According to PET-OMAD-S (machine-learned potential), ordered Ge0.75Sn0.25 (space group P2_1/m) (+1.6% (001) biaxial strain) has a ΔE vs. the undeformed cell of 4.023 meV atom⁻¹ and a mean in-plane stress σ_∥ (positive = tensile) of 1.547 GPa.
At the GGA-PBEsol level, SnCaLi (space group P6_3/mmc) shows a ΔH_f of -0.4 eV per atom.
According to LDA, In4Te3 (space group R-3m) has a N(E) within ~0.2 eV of E_F of 0.473 states/eV per atom.
According to HSE06, ordered Cd0.2Zn0.8Te (space group I-4m2) has a theoretical direct band gap of 1.799 eV.
According to GGA-PBEsol, SnAg (space group P6_3/mmc) has a N(E) within ~0.2 eV of E_F of 0.363 states/eV per atom, a ⟨v_F⟩ of 11.26 10⁵ m/s and a relative energy vs. the P3m1 polymorph of -77.56 meV atom⁻¹.
According to GGA-PBE, GaAlO3 (space group R32) has a volume of 10 A^3/atom.
At the GGA-PBE level, HoSb (space group Fm-3m) (on the lattice of HoBi) shows a N(E) within ~0.2 eV of E_F of 8.905 states/eV per atom, a ⟨v_F⟩ of 0.326 10⁵ m/s, a spin polarization near the Fermi level of -96.38 % and a largest on-site spin moment of 3.643 μ_B. As measured, unstrained HoSb (Fm-3m) has an ordered moment of 9.3 μB (powder, for Ho, neutron diffraction).
According to MS2, CoIrRuTa (space group Pmmm) (under uniaxial strain of +1.6% in the [100] direction) has a N(E) within ~0.2 eV of E_F of 0.720 states/eV per atom and a ⟨v_F⟩ of 4.153 10⁵ m/s.
At the r²SCAN level, PtMg2Li (space group Fm-3m) (+1% (001) biaxial strain) shows a volume of 16 A^3/atom.
According to HSE06@PBE, gahnite (Al2ZnO4) (-2.4% (001) biaxial strain) has a theoretical direct band gap of 5.876 eV.
According to EAM (force field), Ta3W4 (space group C2/m) has a volume of 17 A^3/atom.
At the GGA-PBE level, GeZrO4 (space group P21/m) (+2% uniaxial strain along [010]) shows a longest Zr–X distance (X = first-shell neighbor) of 2.208 Å and an average strain perpendicular to the loading direction of -0.127 %.
According to PBE+D3(BJ), ordered In0.25Ga0.75Se0.5S0.5 (space group P3m1) (at 3 GPa) has an a-axis length of 3.690 Å, a cell length c of 15.29 Å, a D_calc of 5.029 g/cc, an average distance from each atom to its closest neighbor of 2.434 Å, a minimum first-shell distance around Se of 2.451 Å and a longest Se–X distance (X = first-shell neighbor) of 2.451 Å.
At the PET-MAD-S 1.6 (machine-learned potential) level, Sn2CdAs2 (space group R-3m) shows a lowest q = 0 optical phonon frequency ν_opt (minus sign if imaginary) of 59.76 cm-1.
According to MACE-MPA-0 (machine-learned potential), Cu3HgC (space group Pm-3m) (+1.2% biaxial strain in the (001) plane) has a volume of 13 A^3/atom.
According to GGA-PBE, monoclinic LaBO3 (under uniaxial strain of +2% in the [001] direction) has an a-axis length of 4.170 Å, a b-axis lattice constant of 5.127 Å, a cell length c of 6.557 Å, a D_calc of 4.956 g/cc, an average distance from each atom to its closest neighbor of 1.589 Å and a minimum first-shell distance around O of 1.381 Å. When LaBO3 (P21/m) is measured, a = 6.348, b = 5.084, c = 4.186 Å (diffraction, on the paper's own axes). When unstrained LaBO3 (high-temperature monoclinic, P21/m) is measured, the density is 5.06 g/cm³ (directly measured density).
At the PBE0@PBE level, Zn3CdMg2Se6 (space group P3m1) (-1% (11-20) biaxial strain) shows a theoretical bandgap energy of 2.8 eV.
At the GGA-PBEsol level, BaGe4 (space group I4/mmm) shows a volume of 24 A^3/atom.
At the SCAN level, CHfSiO6 (space group P1) (+3% equibiaxial strain in (100), other strain components zero) shows a theoretical bandgap energy of 5.0 eV.
According to GGA-PBEsol, GeTi3O8 (space group P-4m2) has a theoretical bandgap energy of 2.0 eV.
According to GGA-PBEsol, Cu2Co3 (space group P-3m1) (under uniaxial strain of +1.2% in the [0001] direction) has an average strain perpendicular to the loading direction of -0.261 %.
According to rev-vdW-DF2, ZnCuO2 (space group Pmma) has a N(E) within ~0.4 eV of E_F of 0.356 states/eV per atom.
According to r²SCAN, Ga5InAs6 (space group P3m1) (under uniaxial strain of -2% in the [0001] direction) has a ΔE vs. the undeformed cell of 4.498 meV atom⁻¹ and a uniaxial normal stress (compression negative) of -3.060 GPa.
At the GGA-PBEsol level, ordered Zr0.5Ti0.5Si2 (space group Amm2) (under uniaxial strain of +0.5% in the [010] direction) shows a volume of 15 A^3/atom.
At the GGA-PBE level, CsTlBrF2 (space group Imm2) (+2% uniaxial strain along [001], other dimensions held) shows an average distance from each atom to its closest neighbor of 2.563 Å, a minimum first-shell distance around F of 2.219 Å and a longest F–X distance (X = first-shell neighbor) of 2.254 Å.
According to GGA-PBE, ordered Ba0.5Ca0.5ZrO3 (space group P4/mmm) (lattice parameters set to BaSrZr2O6 values) has an electron effective mass of 0.52 mₑ.
According to GGA-PBEsol, AuYOTe (space group P3m1) has a volume of 22 A^3/atom.
According to PW91, Ga4Ge3 (space group C2/m) (remark: doubtful: it includes the strain energy of another functional's geometry) has a ΔH_f of 0.1 eV per atom.
According to Tersoff (force field), diamond cubic Si (space group Fd-3m) has an arithmetic mean of the Voigt and Reuss shear moduli of 51.68 GPa, an aggregate Young's modulus Y (VRH) of 131.8 GPa, a C11 of 142.5 GPa, a C12 of 75.40 GPa, a C44 of 69.02 GPa and a VRH Poisson's ratio of 0.275. When it is measured, the shear modulus is 66.5 GPa, the Young's modulus is 160 GPa (roughly), the C11 is 166 GPa (diamond, ultrasonic wave propagation), the C12 is 63.93 GPa (298 K), the C44 is 79.6 GPa (single crystal, 298 K, adiabatic) and the Poisson's ratio is 0.22 (diamond, single crystal).
At the MACE-MPA-0 (machine-learned potential) level, Nb2TiVSe8 (space group C2/m) (+0.75% biaxial strain in the (001) plane) shows a volume of 22 A^3/atom.
At the MACE-MPA-0+D3(BJ) (machine-learned potential) level, trigonal Se (space group P3_121) (+1% (0001) biaxial strain) (remark: without LO-TO splitting) shows a highest Γ-point phonon frequency of 209 cm-1. When unstrained Se (trigonal, P3121) is measured, the highest zone-centre phonon is 237 cm⁻¹ (A1 Raman).
At the MACE-MPA-0 (machine-learned potential) level, NbTiSr2O6 (space group P4/mmm) shows an arithmetic mean of the Voigt and Reuss shear moduli of 90.17 GPa, an aggregate Young's modulus Y (VRH) of 230.5 GPa, a C11 of 331.1 GPa, a C12 of 92.76 GPa, a C13 of 97.53 GPa and a C33 of 318.7 GPa.